First-principles data

Calculations on substitutional selenium on the indium site in InN (substitution level 1/24) with LDA yield a computed widest DOS gap near the Fermi level E_F of 0.288 eV and a computed highest occupied to lowest unoccupied eigenvalue gap of 0.000 eV. In experiments on undoped InN (P63mc), the band gap is 0.7 eV (photoluminescence).

Calculations on a neutral vacant aluminum site (site 1 of 8) in ordered AlP0.25As0.375Sb0.375 (No. 8) (32-atom simulation cell) with AM05 yield a computed widest DOS gap near the Fermi level E_F of 0.427 eV and a computed highest occupied to lowest unoccupied eigenvalue gap of 0.000 eV.

Calculations on substitutional indium on the germanium site in HfGeO4 (No. 141) (substitution level 1/8) with WC yield a computed widest DOS gap near the Fermi level E_F of 3.940 eV and a computed highest occupied to lowest unoccupied eigenvalue gap of 0.000 eV.

With r2SCANh, we obtain for a neutral vacant aluminum site in YAlCO (No. 166) (32-atom simulation cell) (remark: doubtful: the k-mesh, or the interpolation on it, may be too coarse) a computed widest DOS gap near the Fermi level E_F of 0.652 eV, a net spin magnetization integrated over the cell of 0.500 Bohr magnetons and a largest on-site spin moment of 0.072 Bohr magnetons.

Calculations on substitutional selenium on the oxygen site (site 8 of 8) in SiO2 (No. 1) (substitution level 1/40) with HSE06 yield a computed widest DOS gap near the Fermi level E_F of 5.668 eV and a computed highest occupied to lowest unoccupied eigenvalue gap of 5.668 eV. When undoped SiO2 (phase not stated) is measured, the band gap is 9.0 eV (indirect).

With HSE06, we obtain for ordered Cd0.125Hg0.125Zn0.75Se (No. 111) a computed widest DOS gap near the Fermi level E_F of 1.829 eV and a computed highest occupied to lowest unoccupied eigenvalue gap of 1.829 eV.

Calculations on a neutral Ar interstitial in Sr2ZnAsBi (P21/m) (30-atom cell) with r2SCAN yield a computed widest DOS gap near the Fermi level E_F of 0.645 eV and a computed highest occupied to lowest unoccupied eigenvalue gap of 0.645 eV.

With PBEsol+U, we obtain for Ti substituting for Cu in delafossite CuAlO2 (R-3m) (1 in 13) a computed widest DOS gap near the Fermi level E_F of 1.092 eV and a computed highest occupied to lowest unoccupied eigenvalue gap of 0.369 eV.

Calculations on Cs2TiF4Cl2 (No. 12) with MS0 yield a computed widest DOS gap near the Fermi level E_F of 4.075 eV and a computed highest occupied to lowest unoccupied eigenvalue gap of 4.075 eV.

With LDA, we obtain for substitutional sulfur on the oxygen site in AgNCO (No. 148) (substitution level 1/6) a computed widest DOS gap near the Fermi level E_F of 1.942 eV and a computed highest occupied to lowest unoccupied eigenvalue gap of 1.942 eV.

Calculations on substitutional antimony on the bismuth site in tetradymite (Bi2Te2S) (No. 166) (substitution level 1/14) with r2SCAN yield a computed widest DOS gap near the Fermi level E_F of 0.600 eV and a computed highest occupied to lowest unoccupied eigenvalue gap of 0.600 eV. Measurements on undoped Bi2Te2S (R-3m) find a band gap of 0.22 eV (polycrystal, from the Seebeck coefficient against temperature).

Calculations on Pb5Sn2Se2Te5 (Cm) with DD-r2SCANH (remark: doubtful: the cell may not be fully relaxed) yield a computed widest DOS gap near the Fermi level E_F of 0.749 eV and a computed highest occupied to lowest unoccupied eigenvalue gap of 0.749 eV.